1. layered perovskite K2SrTa2O7: r2SCAN meta-GGA volume 14.4 Å3/atom [observed: volume = 14.42 Å³/atom (diffraction)]
2. CaF2 (space group Pnnm, no. 58): DFT (PBEsol) volume 15.7 Å3/atom [observed: CaF2 (Fm-3m): volume = 13.58 Å³/atom (diffraction)]
3. TaNb2C2 (space group Immm), on the lattice of ZrNb2C2: DFT (PBEsol) electron-phonon mass enhancement parameter λ 0.477, mean free path of electrons at room temperature 5.363 nm
4. Cs2H2SSe (space group Pm, no. 6): WC hole effective mass (harmonic mean over directions) 1.023 m_e
5. Ba3HfZr2O9 (space group P-3m1, no. 164), [0001]–[11-20] shear strain: +1.12%: MACE-MPA-0 (machine-learned potential) ΔE vs. the undeformed cell 0.573 meV/atom, shear stress σ_s 1.074 GPa
6. ordered In0.75Al0.25P (space group I-42m, no. 121): DFT (PBEsol) volume 24.0 Å3/atom
7. ordered Ni2Sn0.5Si0.5O4 (space group F-43m, no. 216), under 2 GPa pressure: DFT (PBEsol) largest single-site spin moment (m_max) 1.555 μB
8. zinc blende SiC, (110) biaxial strain, ε = +0.5%: HSEsol theoretical lowest direct band-gap energy E_dir 5.611 eV [observed: unstrained SiC (cubic, F-43m): smallest direct gap = 6.0 eV (300 K)]
9. BrCl (space group Cmcm, no. 63), biaxially strained by +1% in the (100) plane, cell otherwise fixed: HSE06+D3 theoretical lowest direct band-gap energy E_dir 3.275 eV
10. Ga3Al3P2Sb4 (space group P3m1, no. 156): r2SCAN meta-GGA theoretical bandgap energy 0.00 eV
11. SrCu2Se2 (space group I4/mmm, no. 139): optPBE-vdW (remark: without LO-TO splitting) highest Γ-point phonon frequency 174 cm-1
12. CrNi2Ag (space group P4/mmm), at 5 GPa: r2SCAN meta-GGA volume strain ε_V -2.467 %
13. Hf2Nb3Pt (space group R-3m): DFT (PBEsol) second-order elastic constant C33 298.4 GPa, second-order elastic constant C44 66.88 GPa, Poisson's ratio (Voigt–Reuss–Hill average) 0.328, longitudinal acoustic velocity (polycrystalline average) 4.671 km s⁻¹, isotropic aggregate V_S 2.365 km s⁻¹, Θ_D (elastic) 297.9 K
14. K4HClBr2 (space group P2/m, no. 10): HSE06+BSE binding energy of the lowest Q = 0 exciton 1.557 eV, lowest bright exciton energy 3.492 eV, index of refraction n at a wavelength of 589 nm accounting for electron-hole attraction 1.859
15. ordered Mg0.2Cd0.8Se0.2Te0.8 (space group Imm2, no. 44): mBJ theoretical lowest direct band-gap energy E_dir 1.891 eV
16. Mg2IrCuN2 (space group Pmmm): DFT (PBEsol) formation energy per atom -0.17 eV/atom
17. Hg3Cd5S8 (space group R3m): r2SCAN meta-GGA hole effective mass (harmonic mean over directions) 0.239 m_e
18. SnPb3S3Se (space group Pmmm): HSE06 hybrid DFT theoretical bandgap energy 0.16 eV
19. YNiBi (space group P63/mmc, no. 194): HSE06 hybrid DFT Voigt–Reuss–Hill shear modulus 30.90 GPa, Young's modulus (Voigt–Reuss–Hill average) 82.79 GPa, second-order elastic constant C11 147.1 GPa, second-order elastic constant C12 105.9 GPa, second-order elastic constant C13 52.25 GPa, second-order elastic constant C33 100.4 GPa
20. MgBi2F8 (space group C2/m, no. 12): DFT (PBEsol) (remark: without LO-TO splitting) highest Γ-point phonon frequency 521 cm-1
21. V8N (space group Fm-3m, no. 225): MACE-MPA-0 (machine-learned potential) volume 12.7 Å3/atom
22. Sc3ZrN4 (space group Cmmm, no. 65): r2SCAN meta-GGA density ρ 5.080 g/cm3, avg. NN distance r_NN 2.254 angstrom, a-axis length 6.389 angstrom, b lattice parameter 9.030 angstrom, cell length c 3.197 angstrom, average of the 6 shortest interatomic distances from the Zr site 2.252 angstrom
23. CSe (space group Pnma, no. 62), under 1.5 GPa pressure: rVV10 lowest Γ-point phonon frequency excluding acoustic modes (imaginary reported as negative) -69.53 cm-1
24. alpha-SnS (space group Pnma), -1.5% biaxial strain in the (001) plane: HSE06 hybrid DFT theoretical bandgap energy 1.25 eV [observed: unstrained SnS (orthorhombic, Pnma): band gap = 1.08 eV (single crystal, 300 K, indirect, optical absorption)]
25. Cd4Zn3S6Se (space group R3m), at 3 GPa: r2SCAN meta-GGA lowest Γ-point phonon frequency excluding acoustic modes (imaginary reported as negative) 21.74 cm-1
26. Ti5Pb (space group Cmmm, no. 65): PET-OMAD-S (machine-learned potential) lowest Γ-point phonon frequency excluding acoustic modes (imaginary reported as negative) 107.1 cm-1
27. TiMo2Cr (space group P4/mmm): DFT (PBEsol) (remark: without LO-TO splitting) highest Γ-point phonon frequency 309 cm-1
28. TaPd3Si2 (space group P4/mmm, no. 123): r²SCAN+D3(BJ)-ATM density of states within about 0.4 eV of the Fermi energy 0.579 states/eV per atom
29. θ-Al2O3, uniaxial ε_[010] = -1.5%, ε_⊥ = 0: r2SCAN meta-GGA ΔE vs. the undeformed cell 2.911 meV/atom, applied uniaxial stress (σ > 0 for tension) -6.733 GPa
30. Ga3AlAsBi3 (space group Pmm2), on the lattice of Ga3AlAsSb3: vdW-DF3-opt2 density of states within about 0.2 eV of the Fermi energy 0.044 states/eV per atom
31. Ga2AlNP2 (space group P3m1, no. 156), (0001) biaxial strain, ε = +2%: PBEsol+D3 volume 17.6 Å3/atom
32. ScMn2Si2 (space group I4/mmm, no. 139), with the lattice vectors of DyMn2Si2: DFT (PBEsol) total magnetic moment per atom 0.70 μB/atom